formula; space group; case; theory; remark; result; experiment
orthorhombic ordered Sb₂TeSe₀.₅S₁.₅; No. 26; -; r2SCAN+rVV10; -; mean atomic volume 28 Å³ per atom; -
monoclinic Hf₁₂Sn₃OsO₃₂; No. 5; -; r2SCAN; the magnetic order is undecided; "site magnetic moment (max.) 0.99 μB; saturation magnetization 0.04 T; energetic preference for ferromagnetism over the lowest-lying alternative ordering 0.0 meV per magnetic atom"; -
tetragonal LaGeSi; No. 109; (112)-oriented surface; r2SCAN; -; adsorption energy of intact H₂ (r²SCAN) -0.13 eV; -
tetragonal TiPd₂Cu; No. 139; -; r2SCAN; -; E_f -0.5 eV per atom; -
SnS; Pnma; -; HSE06; -; computed bandgap 1.0 eV; band gap 1.01 eV (powder, diffuse reflectance spectroscopy)
tetragonal ordered Mg₀.₂₅Zn₀.₇₅Te; No. 121; -; the study of doping limits (r2SCAN+rVV10, against HSE06's band edges); -; "E_C − E_F at the n-type doping limit 0.45 eV; lowest Fermi level attainable by p-type doping, referenced to the VBM -0.25 eV"; -
ScVO4; P2/c; -; a learned potential, on a structure that the potential relaxed and DFT didn't; -; "MLIP-relaxed volume (no DFT relaxation) 10.07 Å³ per atom; MLIP formation energy (MLIP-relaxed structure, no DFT relaxation) -3.041 eV per atom; ΔE_MLIP vs. competing phases (MLIP-relaxed, not DFT-relaxed) 39 meV per atom"; ScVO4 (I41/amd): volume 11.79 Å³/atom (296 K, diffraction)
monoclinic BaBe(AsO₄)F; No. 9; -; r2SCAN+rVV10; -; "mass per unit volume 4.82 g/cm³; decomposition energy ΔE_d (compound minus competing phases) -36 meV per atom; energy of cohesion 5.36 eV per atom"; -
orthorhombic Mg₂Pt₃In; No. 65; (151)-oriented surface; r2SCAN; -; E_vac − E_F 4.3 eV; -
monoclinic Hf₄CuGe₄; No. 12; (112̄)-oriented surface; PET-MAD, on structures that it relaxed and DFT didn't; on (11−2), next to Hf; co-adsorption energy of neighbouring H₂O fragments from a machine-learning interatomic potential at its own optimised geometries -1.44 eV; -
orthorhombic perovskite yttrium scandate; -; (102)-oriented surface; r2SCAN; -; surface energy per unit area 1.6 J m⁻²; -
rhombohedral Ge₃Te₄; No. 166; -; optB86b-vdW; -; "mass per unit volume 6.30 g/cm³; decomposition energy ΔE_d (compound minus competing phases) 26 meV per atom; DOS at the Fermi level 0.63 per eV per atom"; -
monoclinic lead hexafluorozirconate (PbZrF₆); No. 12; (110)-oriented surface; r2SCAN; -; surface energy per unit area 0.4 J m⁻²; -
tetragonal Mn₃Si₄; No. 139; -; r2SCAN; -; mean atomic volume 11 Å³ per atom; -
Lu4Hf3O12; P-1; -; r2SCAN+U, at the ground state's structure; -; estimated depth of the Ce³⁺ 5d level below the conduction band edge 0.63 eV; -
orthorhombic Li₂HgSiSe₄; No. 31; (010)-oriented surface; r2SCAN+rVV10; -; ionisation energy 5.9 eV; -
orthorhombic Pt₃CuAl; No. 65; -; r2SCAN; -; magnetization M 0.0 μB/atom; -
hexagonal AlTi₂V₂N₃; No. 194; (101̄0)-oriented surface; the study of adsorption in HSE06+D4 (starting from r2SCAN's structures); -; "ΔE_ads of H (HSE06-D4) -0.75 eV; ΔE_ads of Cl (HSE06-D4) -1.92 eV; difference in adsorption energies ΔE_ads(H) − ΔE_ads(Cl) from D4-corrected HSE06 1.17 eV"; -
cubic Ho₃Tl; No. 221; -; r2SCAN; -; mean atomic volume 28 Å³ per atom; -
TeS4O14; P21/c; (110) surface; r2SCAN+rVV10; -; surface energy per unit area 0.2 J m⁻²; -
cubic Pt₃₂B; No. 215; non-spin-polarized; r2SCAN; -; mean atomic volume 15 Å³ per atom; -
cubic ordered Mg₀.₇₅Zn₀.₂₅S; No. 215; -; HSE06; -; computed bandgap 4.1 eV; -
Sc5As4Te; P63/mmc; -; r2SCAN+rVV10; -; bulk modulus B_0 89 GPa; -
monoclinic Pt₆Cu₅In; No. 12; -; r2SCAN; -; "mass per unit volume 15.58 g/cm³; decomposition energy ΔE_d (compound minus competing phases) 45 meV per atom; energy of cohesion 4.89 eV per atom; DOS at the Fermi level 0.48 per eV per atom"; -
cubic Zn₂₆GaS₂₇; No. 216; -; r2SCANh; -; "mass per unit volume 4.10 g/cm³; decomposition energy ΔE_d (compound minus competing phases) 33 meV per atom"; -
tetragonal LaAu₄Zn₂; No. 139; -; r2SCAN; -; "mass per unit volume 13.19 g/cm³; decomposition energy ΔE_d (compound minus competing phases) -5 meV per atom; energy of cohesion 3.51 eV per atom; DOS at the Fermi level 0.41 per eV per atom"; -
CaGeN; R-3m; -; r2SCAN; -; bulk modulus B_0 76 GPa; -
monoclinic Ho₅V₂O₁₂; No. 12; -; r2SCAN+rVV10; -; "electron DOS mass 7.60 m₀; hole density-of-states effective mass 3.24 m₀; minimum interband spacing to the next-higher band over near-edge electron states 0.03 eV; electron effective mass in the lightest direction 1.69 m₀; energy separation between the CBM and the opposite-spin conduction band edge 0.13 eV; splitting between the lowest and next conduction bands at the conduction band minimum 0.04 eV"; -
monoclinic molybdenyl nitrate (MoO₂(NO₃)₂); No. 14; C_N defect; r2SCAN+rVV10, against HSE06's band edges; -; "deepest defect level measured from the nearest band edge 2.11 eV; donor transition level below the conduction band minimum 4.28 eV; acceptor transition level of the dopant relative to the valence-band maximum 2.11 eV"; -
Ca2Ga3; Fdd2; interstitial C; r2SCAN; sensitive to the k-mesh; binding energy E_b of one inserted C atom -1.78 eV; -
rhombohedral Ti₃Co₄Ga; No. 166; -; r2SCAN; -; formation energy E_f of the most favorable swap defect between two different elements 0.37 eV; -
Ni2Co3O8; Imm2; -; r2SCAN; the magnetic order is undecided; "site magnetic moment (max.) 2.39 μB; saturation magnetization 0.00 T; energetic preference for ferromagnetism over the lowest-lying alternative ordering -1 meV per magnetic atom"; -